Computed values

Within HSE06, BaYAgTe3 (Cmcm) is found to have a computed energy band gap of 1.32 eV.
NaGaTe2 (#140) was studied in PBE, where its atomic volume equals 29.6 A^3/atom.
Within r2SCAN, SrNiSn (#14) is found to have a magnetic moment per atom of 0.00 μ_B/atom.
ordered Na0.5Li0.5O2 (#5) was studied in r2SCAN, where its atomic volume equals 11.4 A^3/atom.
MgCr2Te4 (#227) was studied in r2SCAN, where its computed min. direct gap equals 0.92 eV.
RbKInGa2 (#139) was studied in r2SCAN, where its formation energy per atom equals -0.23 eV/atom.
orthorhombic YF3 (#62) was studied in r²SCAN0, where its atomic volume equals 11.8 A^3/atom. When YF3 (Pnma) is measured, the volume is 11.96 Å³/atom (diffraction).
TlMo2F7 (#139) was studied in r2SCAN, where its maximum local magnetic moment equals 1.48 μB, its magnetization equals 0.00 T and its E(lowest non-FM order) − E(FM) equals -45 meV per magnetic atom.
Within r²SCANh, TiVF6 (#148) is found to have a computed energy band gap of 1.22 eV.
KFeS2 (#15) was studied in r²SCAN+rVV10, where its formation energy per atom equals -1.03 eV/atom.
Within r2SCAN, CsZnN (#63) is found to have a density of 3.89 g/cm3, an energy above the lowest-energy combination of other phases of 62 meV per atom and an energy of cohesion of 2.39 eV/atom.
Within r2SCAN, CaBe2N2 (P-3m1) is found to have a density of 3.14 g/cm3, an energy above the lowest-energy combination of other phases of 93 meV per atom and an energy of cohesion of 5.03 eV/atom.